crystal, space group, case, theory, remark, result, lab value
Ni3SiH(210) surface, Pm-3m, spin-unpolarized, r²SCAN, -, work function 4.72 eV, -
Hf3W2Tc4Zn, P4mm, -, r²SCAN, -, magnetic moment 0.00 μB/atom, -
LiMn4Ir2Pt4Cu, P4/mmm, "double counting: fixed, kelvin: 600", "r²SCAN+DMFT at 600 K with a fixed double counting, paramagnetic", -, paramagnet's gap by DMFT 0.0 eV; largest instantaneous local moment along one axis by DMFT 3.68 μB, -
Li2Hf2IrPtAlSn, R3m, -, r²SCAN, -, volume 16.1 Å³/atom, -
MgMn2Pd3, P2/m, -, r²SCAN, -, largest atomic moment 4.15 μB; magnetisation 0.00 T; size of the spin polarisation at Fermi level 0.00 %; lead of parallel spins over the best other order -113 meV per magnetic atom, -
Sc2InN2, R3m, spin-unpolarized, r²SCAN, -, density 5.27 g/cm³; cohesive energy 5.56 eV/atom; states at Fermi level 0.068 per eV per atom, -
SrCuCrF6, P-1, -, r²SCAN+U, -, density 3.94 g/cm³; energy above competing phases 102 meV/atom, -
Ta2Re2C3, R-3m, -, r²SCAN, -, bulk modulus 317 GPa, -
CrPoI, P21/m, -, r²SCAN+rVV10, -, density 6.99 g/cm³; energy above competing phases -31 meV/atom; cohesive energy 2.97 eV/atom, -
YRh3B2, P6/mmm, -, r²SCAN, -, density 8.86 g/cm³; energy above competing phases 1 meV/atom; cohesive energy 6.23 eV/atom; states at Fermi level 0.36 per eV per atom, -
CoIr2Te4, Fd-3m, -, HSE06, -, theoretical least direct gap 1.19 eV; density 9.09 g/cm³; energy above competing phases -13 meV/atom, -
SiB2O5, Pbam, -, HSE06, -, theoretical least direct gap 8.40 eV, -
Cr2MnGaC, P4/mmm, -, r²SCAN, -, formation energy -0.07 eV/atom, -
marcasite-type FeSe2, Pnnm, -, PBEsol, -, bulk modulus 139 GPa, "bulk modulus 121.6 GPa (marcasite-type orthorhombic, single crystal, 300 K, single-crystal X-ray microdiffraction in diamond anvil cell)"
Ti4Ta7Mn, P4/mmm, -, r²SCAN, -, volume 17.5 Å³/atom, -
ZnSnSiO5, P-1, -, r²SCAN+rVV10, -, volume 12.4 Å³/atom, -
In2SiTe5, C222_1, -, r²SCAN+rVV10, -, density 5.33 g/cm³; energy above competing phases 44 meV/atom; cohesive energy 3.10 eV/atom, -
MgTi2Au, F-43m, -, r²SCAN, -, magnetic moment 0.77 μB/atom, -
Z-phase CrTaN, P4/nmm, -, r²SCAN, -, largest atomic moment 0.89 μB; magnetisation 0.00 T; size of the spin polarisation at Fermi level 0.00 %, -
CaSiO3(11-1) surface, C2/c, -, r²SCAN, perhaps lowered by a distortion, surface energy 0.76 J/m2, -
FeInTh2AsO5, P2_1/m, "double counting: following, bands: r2scan, kelvin: 600", "r²SCAN+DMFT at 600 K, paramagnetic", -, paramagnet's gap by DMFT 0.0 eV; lasting local moment by DMFT 2.47 μB; instantaneous local moment by DMFT 2.82 μB, -
BaTa3GaN, Cmcm, -, r²SCAN, -, formation energy -0.58 eV/atom, -
Hg5GaP2O, P-1, -, r²SCAN+rVV10, -, density 9.10 g/cm³; energy above competing phases 70 meV/atom; cohesive energy 2.26 eV/atom; states at Fermi level 0.14 per eV per atom, -
MgZnBe4N4, C2/m, -, r²SCAN, -, density 3.96 g/cm³; cohesive energy 4.73 eV/atom, -
CoMoF6, R-3, -, r²SCAN+U+rVV10, -, shear modulus 21 GPa; Young's modulus 53 GPa, -
TaRu16Si15, Fm-3m, -, r²SCAN, -, formation energy -0.62 eV/atom, -
Fe3VO7, R3, -, r²SCAN+U, -, density 4.23 g/cm³; energy above competing phases 21 meV/atom, -
Li2FeP4O12, Pnma, -, HSE06, the magnetic order is undecided, largest atomic moment 3.45 μB; magnetisation 0.00 T; lead of parallel spins over the best other order -1 meV per magnetic atom, -
Fe4S3, R3c, compare: mixture, BEEF-vdW, -, formation energy in BEEF-vdW -0.277 eV per atom; spread of the formation energy over BEEF-vdW's ensemble 0.110 eV per atom; spread of the energy above the mixture of its competing phases 54 meV per atom; share of the ensemble in which it lies below the mixture of its competing phases 3 %, -
Hf2ZrNi9, P63/mmc, "(10-11) surface, no spin", r²SCAN, -, surface energy 2.35 J/m2, -
VOF2, Pmma, -, r²SCAN+U+rVV10, -, formation energy -2.83 eV/atom, -
Y2TaO5, P-1, -, r²SCAN, -, magnetic moment 0.00 μB/atom, -